DFT results

* AlNbO4 (aluminum niobate) [F-43m], at 2 GPa: PBEsol static relative permittivity 4; vs observed: AlNbO4 (C2/m) at ambient pressure: static permittivity = 12 (ceramic, microwave frequency)
* Ta2Nb4CN2 [C2]: r²SCAN a-axis length 5.335 Å, lattice parameter b 9.244 Å, cell length c 4.947 Å, mass density 10.53 g/cm3, mean distance to the closest neighbouring atom 2.163 Å, β (conventional cell) 90.26 °
* Sc2CdO4 [R3m]: r²SCAN ΔHf -3.0 eV atom⁻¹
* RhAl (rhodium aluminide) [R-3m]: PET-OMAD-S (machine-learned potential) Voigt–Reuss–Hill shear modulus 99.10 GPa, Young's modulus (Voigt–Reuss–Hill average) 253.3 GPa, c11 299.4 GPa, c12 135.8 GPa, c44 112.7 GPa, Poisson's ratio (Hill) 0.278
* RbLi2SbBr6 [R-3], -0.8% biaxial strain in the (0001) plane: r²SCAN strain-induced change in total energy 0.482 meV per atom, mean in-plane stress σ∥ (positive = tensile) -0.284 GPa
* D0a NbNi3, -0.8% biaxial strain in the (010) plane: r²SCAN+SOC volume per atom 12 Å3/atom; vs observed: unstrained NbNi3 (Pmmn): volume = 12.32 Å³/atom (diffraction)
* BaMgCd [P-6m2], on the lattice of BaMgAg: PBEsol in-plane ρ0 × λ (⊥ c) 16.29 10⁻¹⁶ Ω m², ρ × λ parallel to the c axis 14.32 10⁻¹⁶ Ω m²
* HgSbO2F [P2_1/m]: rVV10 B0 46 GPa
* Zn6SeS5 [P31m]: DD-r²SCANH calculated band gap 3.8 eV
* Zr3TiO8 [P-43m], +0.8% biaxial strain in the (001) plane: rigid-ion Morse (force field) strain-induced change in total energy 2.477 meV per atom, mean in-plane stress σ∥ (positive = tensile) 4.405 GPa
* Nb4W3Mo2 [P-3m1]: PBEsol near-Fermi-level density of states (DOS, window half-width ≈ 0.2 eV) 0.504 states/eV per atom, Voigt–Reuss–Hill shear modulus 99.45 GPa, Young's modulus (Voigt–Reuss–Hill average) 263.2 GPa, c11 376.1 GPa, c12 182.4 GPa, c13 190.8 GPa
* wurtzite gallium arsenide [P6_3mc], -0.5% biaxial strain in the (11-20) plane: MS1 volume per atom 23 Å3/atom; vs observed: unstrained GaAs (F-43m): volume = 22.59 Å³/atom (diffraction)
* Nb3Mo2Pd [P4/mmm]: r²SCAN-L calculated band gap 0.0 eV
* alpha-AlF3 [R-3c]: r²SCAN ΔHf -3.8 eV atom⁻¹; vs observed: formation enthalpy = -1511 kJ/mol (298.15 K, evaluated thermochemical table)
* BaTa2O6 (barium metatantalate) [P-31m]: PBEsol Debye temperature derived from elastic moduli 310.4 K
* Ti4FeCd [P4/mmm]: PBEsol volume per atom 16 Å3/atom
* Na3MoO3F3 [R3], -4.5% biaxial strain in the (0001) plane: r²SCAN out-of-plane strain ε⊥ for the (0001) orientation 4.473 %
* Ag2PbTiS2Se2 [C2]: MGGAC calculated smallest valence-to-conduction band gap at the same k-point 0.549 eV
* Sc5Co4Ni [P4/mmm]: SevenNet-l3i5 (machine-learned potential) (remark: without LO-TO splitting) highest phonon wavenumber at q = 0 (without LO–TO splitting) 292 cm^-1
* TiCrNiAl [F-43m]: PBEsol volume per atom 13 Å3/atom
* chalcopyrite CuBSe2, -3% uniaxial strain along [110]: PET-MAD-S 1.6 (machine-learned potential) strain-induced change in total energy 6.923 meV per atom, tension-positive uniaxial stress -4.363 GPa
* O (oxygen) [C2/m]: r²SCAN+D3(BJ) a-axis length 8.281 Å, mass density 2.282 g/cm3, β (conventional cell) 115.0 °; vs observed: O2 (solid, Pm-3n): density = 1.359 g/cm³ (solid at melting point)
* Gd2Si2O7 (gadolinium pyrosilicate) [C2/m], -0.75% biaxial strain in the (100) plane: rigid-ion Morse (force field) (remark: without LO-TO splitting) highest phonon wavenumber at q = 0 (without LO–TO splitting) 979 cm^-1
* La2VAsO8 [I-4m2]: PBEsol+U (remark: doubtful: it includes the strain energy of another functional's geometry) energy relative to the composition-weighted average of LaVO4 and LaAsO4 in their I41/amd forms -0.734 meV per atom